Computed values

| Compound | Space group | Case | Theory | Remark | Result | expt. |
|---|---|---|---|---|---|---|
| Cd3AlGaSnO8 | Cm | - | revTPSS | doubtful: it includes the strain energy of another functional's geometry | mixing energy relative to Cd3Ga2SnO8 and Cd3Al2SnO8 in the Cm structure 2.878 meV/atom | - |
| WMoSSe3 | Pmn2_1 | free-standing 2D crystal, 3L | HSE06@PBE | - | theoretical Eg (direct) 1.479 eV | - |
| carbon | R-3m | free-standing 2D crystal, 5L | rev-vdW-DF2 | - | cleavage energy Ecl 0.38 J m-2 | - |
| rock-salt TaC | Fm-3m | (110) surface, 9.5 Å film | GGA-PBE | - | surface energy per unit area 3.17 J m-2 | TaC (phase not stated): mean surface energy 1.29 J/m² (1373 K) |
| InGa4Sb5 | Cm | neutral H interstitial defect (H_i), supercell of 30 atoms | PBE+D3(BJ) | doubtful | cell spin magnetic moment 0.387 μ_B; largest on-site spin moment 0.160 μ_B | - |
| GeSb2S2Te2 | R3m | free-standing 2D crystal, 2L | rev-vdW-DF2 | doubtful | ionization energy 4.29 eV | - |
| GaAl | C2/m | neutral Al vacancy, 36-atom cell | GGA-PBEsol | - | average outward relaxation of the first-neighbor shell around the defect -0.073 Å; largest displacement magnitude among host-lattice atoms 0.163 Å | - |
| cobalt monoaluminide (10-10) surface | R-3m | film thickness 4.6 Å | GGA-PBEsol | - | average nearest-neighbor distance 2.361 Å; film thickness (nucleus to nucleus) 3.802 Å; shortest interatomic contact 2.329 Å | - |
| Cu3Au-type MnPt3 | - | - | r²SCAN | doubtful: it includes the strain energy of another functional's geometry | ΔEf -0.52 eV/atom | - |
| nickel disilicide | Fm-3m | Bi-for-Si substitution (Bi_Si), with 6.25% bismuth | LDA | - | DOS near EF (about ±0.4 eV) 0.303 states/eV per atom | - |
| Ge3Si3N8 | P-6 | neutral Ge vacancy (V_Ge), relative to the pure elements, supercell of 28 atoms | GGA-PBEsol | - | ΔEf 9.44 eV | - |
| Na2InAgH4O4 | I-42m | - | r²SCAN | - | electron band mass 0.65 mₑ | - |
| TiNbC2 | P4/mmm | - | r²SCAN | doubtful | DOS near EF (about ±0.4 eV) 0.305 states/eV per atom; mixing energy relative to TiC and NbC in the Fm-3m structure -26.16 meV/atom | - |
| zirconium oxide | - | (100) slab, about 7 Å thick, with selenium in place of the outermost oxygen | rev-vdW-DF2 | doubtful | work function φ 4.34 eV | - |
| Hg5S3Te2 | R3m | - | r²SCAN | - | cell volume per atom 29.7 Å³/atom | - |
| WMoTe4 | Pm | - | GGA-PBE | - | DOS near EF (about ±0.4 eV) 0.335 states/eV per atom | - |
| GeSi3 | C2 | (100) surface, 10.1 Å film, hydrogen-capped | GGA-PBE | - | ionization energy 4.24 eV | - |
| TiGe2O6 (001) surface | C2 | film thickness 17.3 Å | GGA-PBEsol | - | ionization energy 8.36 eV | - |
| MnP-type NiSi | Pnma | (001) surface, 5.6 Å film | LDA | - | surface energy per unit area 2.33 J m-2 | - |
| platinum(IV) sulfide | - | free-standing 2D crystal | PW91 | - | ionization energy 6.41 eV | - |
| Ru2NiCu | R-3m | - | GGA-PBEsol | - | DOS near EF (about ±0.2 eV) 1.233 states/eV per atom; mean Fermi speed 3.259 10⁵ m/s | - |
| NaNO2 | Imm2 | - | PBE0@PBE | - | theoretical Eg (direct) 5.343 eV | optical gap 3.22 eV (77 K, optical absorption onset) |
| VFeB2 | Amm2 | - | GGA-PBE | - | DOS near EF (about ±0.2 eV) 0.547 states/eV per atom; mean Fermi speed 3.062 10⁵ m/s; spin polarization ratio near the Fermi energy -9.92 %; arithmetic mean of the Voigt and Reuss shear moduli 190.6 GPa; isotropic Young's modulus in the Voigt–Reuss–Hill (VRH) scheme 461.0 GPa; largest on-site spin moment 1.560 μ_B | - |
| NbWTe4 | Pmn21 | sheet, 4 layers | PBE+D3(BJ) | - | work function φ 4.78 eV | - |
| rhombohedral chromium trichloride | - | free-standing 2D crystal, layer number N = 1 | r²SCAN | - | harmonic mean of the directional hole effective masses 3.024 mₑ; largest on-site spin moment 2.956 μ_B | - |
| GeSn3O8 | Immm | - | rigid-ion Morse (force field) | - | cell volume per atom 11.3 Å³/atom | - |
| Ge4Si | C2/m | (001) surface, 8.5 Å film, hydrogen-capped | HSE06@PBE | - | theoretical Eg (direct) 2.178 eV | Si0.2Ge0.8 (hexagonal (lonsdaleite, 2H) random alloy, P63/mmc): band gap 0.57 eV (nanostructure, 4 K, photoluminescence) |
| Cd3SSe2 (001) surface | Immm | film thickness 5.9 Å | r²SCAN | - | average nearest-neighbor distance 2.736 Å; film thickness (nucleus to nucleus) 3.999 Å; shortest interatomic contact 2.658 Å | - |
| ScGaN2 (11-20) surface | R-3m | film thickness 9.3 Å | LDA | doubtful: it includes the strain energy of another functional's geometry | surface energy per unit area 2.44 J m-2 | - |
| V2MoRu | Fm-3m | neutral Mo vacancy (Vac_Mo), relative to the pure elements, supercell of 32 atoms | r²SCAN | - | ΔEf 2.37 eV | - |
| Au2Ni3Sn2 | C2/m | - | GGA-PBEsol | - | DOS near EF (about ±0.2 eV) 0.676 states/eV per atom | - |
| PtCoO2 | R-3m | (11-20) surface, 7.0 Å film | r²SCAN | - | surface energy per unit area 1.68 J m-2 | - |